DFT (PBE) predicts that Nb$_3$CP$_2$ (R32) has a density of states within about 0.2 eV of the Fermi level of 0.682 states/eV per atom.

In the lab, unstrained SrTiO3 (cubic perovskite, Pm-3m) shows a highest zone-centre phonon of 546 cm⁻¹ (earlier experimental reports). PET-OMat-S (machine-learned potential) predicts that tetragonal strontium titanium trioxide (I4/mcm) (+2% [001] uniaxial strain, lateral dimensions fixed) (remark: without LO-TO splitting) has a highest zone-center phonon frequency of 768 cm-1.

PET-OMat-S (machine-learned potential) gives L10 NiCu (biaxial ε$_∥$ = -1.6%, (001) plane) a volume of 11 Å³/atom.

MACE-MPA-0+D3(BJ) (machine-learned potential) gives Ga4AlSb5 (I-4m2) a lowest optical phonon at the zone centre (negative if imaginary) of 46.14 cm⁻¹.

MACE-MPA-0 (machine-learned potential) predicts that Ga$_5$ScN$_6$ (R3) (using the Ga$_5$AlN$_6$ cell parameters) (remark: without LO-TO splitting) has a highest zone-center phonon frequency of 677 cm-1.

DFT (PBEsol) predicts that TaWC2 (P4/mmm) (+1.2% biaxial strain in the (001) plane) has a lowest optical phonon at the zone centre (negative if imaginary) of 111.6 cm⁻¹.

Tersoff (force field) predicts that SiGe (I$\bar{4}$m2) (biaxially strained by -2.4% in the (001) plane, cell otherwise fixed) has an energy relative to the unstrained cell of 16.18 meV/atom and a mean in-plane stress, positive in tension of -5.340 GPa.

PBE0 gives AsSbO$_4$ (Pnna) a calculated band gap of 4.2 eV.